Crystal; Space group; System; experimental value; Functional; Remark; Result
rock-salt AsIn; Fm-3m, #225; -; AsIn (F-43m): volume 27.79 Å³/atom (diffraction); PBE; -; volume 24.0 Å³/atom
trigonal CoNiSi6Ti; P3m1, #156; uniaxial strain ∥ [11-20]: +2%, transverse dimensions constant; -; LDA; -; density of electronic states g(E) within roughly 0.2 eV on either side of the Fermi level 0.280 states/eV per atom
monoclinic CN2Nb4Ta2; C2, #5; ε_[001] = -1%, uniaxial; -; PET-OMat-S (machine-learned potential); -; volume 13.8 Å³/atom
trigonal Ga2GeMnTe5; P3m1, #156; -; -; rev-vdW-DF2; -; volume 26.5 Å³/atom
Al3PAsSb; P3m1; -; -; PBEsol; -; effective mass of electrons 0.33 m_0
tetragonal RuSiSm; P4/nmm, #129; biaxially strained by +2.4% in the (001) plane; -; PBEsol; -; "density of electronic states g(E) within roughly 0.2 eV on either side of the Fermi level 3.652 states/eV per atom; near-EF spin polarization 92.11 %; largest local magnetic moment (spin contribution) 5.496 μB; strain energy 13.64 meV per atom; mean in-plane normal stress in the tension-positive convention 4.837 GPa"
rhombohedral ordered In0.75Ga0.25Sb; R3m, #160; -; -; PET-OMat-S (machine-learned potential); -; "Hill-averaged shear modulus GH 17.94 GPa; E_VRH 46.56 GPa; elastic modulus C11 65.71 GPa; elastic modulus C12 27.29 GPa; elastic modulus C13 21.01 GPa; elastic modulus C33 75.05 GPa"
Ruddlesden-Popper Ba2O4Zr; I4/mmm, #139; ε_[110] = +1.5%, uniaxial; -; PBE; -; average strain perpendicular to the loading direction -0.401 %
rhombohedral Al3Co2LiO8; R3m, #160; -; -; PBE+U; -; net spin moment 0.14 Bohr magnetons per atom
trigonal CrMo3S4Se4; P3m1, #156; -; -; rVV10; doubtful; "elastic modulus C44 13.09 GPa; VRH Poisson's ratio 0.248"
IrAl3; R-3m; -2.4% uniaxial strain along [1-100]; -; r2SCAN; -; average strain perpendicular to the loading direction 0.521 %
orthorhombic Pb4S4SeSn2Te; Amm2, #38; biaxially strained by -0.5% in the (001) plane; -; PBE; -; effective mass of electrons 0.51 m_0
4H-CSi; P63mc, #186; under 4 GPa; CSi (4H, P63mc) at ambient pressure: band gap 3.27 eV; GW (G0W0 from PBEsol); -; calculated energy band gap 3.09 eV
Cd2MnWO6; Fm-3m; -; -; PBE+U; -; net spin moment 0.00 Bohr magnetons per atom
tetragonal Cu2GaInTe4; I-4, #82; -; -; PBEsol; doubtful: the gap is so narrow that the bands may be inverted; reciprocal of the direction-averaged inverse hole effective mass 0.066 m_0
Bi2Se3; Pnma; +2% biaxial strain in the (100) plane; unstrained Bi2Se3 (tetradymite, R-3m): band gap 0.27 eV (298 K); HSE06@PBE; -; calculated energy band gap 1.30 eV